When AlNi2AgO4 (space group I-42m) ((110) biaxial strain, ε = +1.2%) is calculated with r2SCAN meta-GGA, the volume is 12 Å3/atom.

When GaIrFeTi (space group F-43m) is calculated with AM05, the volume is 13 Å3/atom.

We ran DFT (PBEsol) on GaNb (space group Cmcm) and found that its volume is 16 Å3/atom.

We ran AM05 on Pd2Ca3 (space group Immm) and found that its volume is 25 Å3/atom.

When Ga2CuAgTe3S (space group Cm) is calculated with DFT-LDA, the volume is 25 Å3/atom.

We ran HISS+SOC on AgCs4I3 (space group Cmmm) (under an applied pressure of 2 GPa) and found that its volume is 50 Å3/atom.

We ran revTPSS on W3Nb (space group Pm-3n) and found that its volume is 16 Å3/atom.

We ran r2SCAN meta-GGA on ordered LiMg0.5Cd0.5As (space group P-4m2) and found that its volume is 20 Å3/atom.

We ran TM on CuRh2Si (space group Fm-3m) and found that its volume is 12 Å3/atom.

We ran r2SCAN meta-GGA on HfSi (space group Fm-3m) and found that its volume is 19 Å3/atom. In the lab, HfSi (Pnma) shows a volume of 16.97 Å³/atom (diffraction).

We ran HSE06 hybrid DFT on CaCu2SiS4 (space group I-42m) and found that its volume is 20 Å3/atom.

We ran DFT (PBEsol) on Mn2Sr2OS2F2 (space group I4/mmm) and found that its volume is 16 Å3/atom.

When ordered Sr0.5Ca0.5O2 (space group C2) is calculated with vdW-DF2, the volume is 15 Å3/atom.

We ran r2SCAN meta-GGA on NiRhY2 (space group P4/mmm) and found that its volume is 20 Å3/atom.

When Al2In2N3As (space group Cm) is calculated with DFT (PBEsol), the volume is 15 Å3/atom.

We ran PET-OMat-S (machine-learned potential) on Sn5S4Te (space group R-3m) and found that its volume is 26 Å3/atom.